Crystal & Symmetry & System & Method & Remark & Result & experiment \\
\hline
Bi3TeS2 & P-3m1, #164 & - & r2SCAN+rVV10 & - & mean atomic volume 30 A^3/atom & - \\
tetradymite Bi2Te2S & - & - & r2SCAN+D3 & - & mean atomic volume 32 A^3/atom & volume 32.48 Å³/atom (diffraction) \\
NaAl(PO4)F & C2/c, #15 & - & r2SCAN meta-GGA & without LO-TO splitting & top zone-centre optical mode 1111 1/cm & - \\
LiAl2Se3I & Cm, #8 & - & HSE06 hybrid DFT & - & calculated energy band gap 3.2 eV & - \\
AcAlS3 & P6_3/mmc, #194 & - & time-dependent r2SCAN & - & energy of the dominant peak in the electron energy-loss spectrum from time-dependent DFT 24.7 eV & - \\
MgCdPtO4 & Imma, #74 & - & r2SCAN meta-GGA & - & mean atomic volume 12 A^3/atom & - \\
La4Mg & I4/m, #87 & - & isotropic Eliashberg theory in PBEsol & - & superconducting transition temperature from isotropic Eliashberg theory 7.2 K & - \\
MgCuAl & Cmcm, #63 & - & r2SCAN, from the optical spectrum & - & plasma frequency of the conduction electrons 4.26 eV & - \\
NbFeAs & F-43m, #216 & temperature: 300 & Boltzmann equation in r2SCAN & - & directionally averaged lattice contribution to the thermal conductivity at 300 K (DFT, r2SCAN) 42.0 W/(m K) & - \\
Sr2BeO3 & Cmce, #64 & - & DD-r2SCANH with spin-orbit coupling & - & calculated energy band gap 6.9 eV & - \\
PbO & P4/nmm & - & r2SCAN meta-GGA & - & theoretical density 8.74 g/cm3; energy relative to the most stable decomposition products -196 meV atom⁻¹; cohesive energy (E_coh) 4.08 eV atom⁻¹ & density 9.13 g/cm³ (α), cohesive energy 3.4214 eV per atom (red, 0 K) \\
AgMgCl3 & R-3, #148 & - & vdW-DF3-opt2 & - & enthalpy of formation -1.5 eV atom⁻¹ & - \\
Ba2Zn3Se & R-3m & - & DFT (PBE) & - & enthalpy of formation -0.7 eV atom⁻¹ & - \\
BiBrF2 & Aem2 & - & r2SCAN+rVV10 & - & enthalpy of formation -1.8 eV atom⁻¹ & - \\
Nb6Cu5Ga2 & P2_12_12_1, #19 & - & r2SCAN meta-GGA & - & transport spin polarization (negative if minority spins dominate) 0.0 %; ħω_p (minimum over directions) 1.03 eV; free-carrier plasma frequency along the direction where it is highest 1.62 eV; ρ × λ 35.8 10⁻¹⁶ Ω m²; product of bulk resistivity and mean free path along the most favourable axis 26.3 10⁻¹⁶ Ω m²; ρλ figure of merit along the least favorable axis 56.8 10⁻¹⁶ Ω m² & - \\
Y2WRuB4 & Pmn2_1, #31 & - & r2SCAN meta-GGA & - & root-mean-square band velocity at EF 1.65 10⁵ m/s & - \\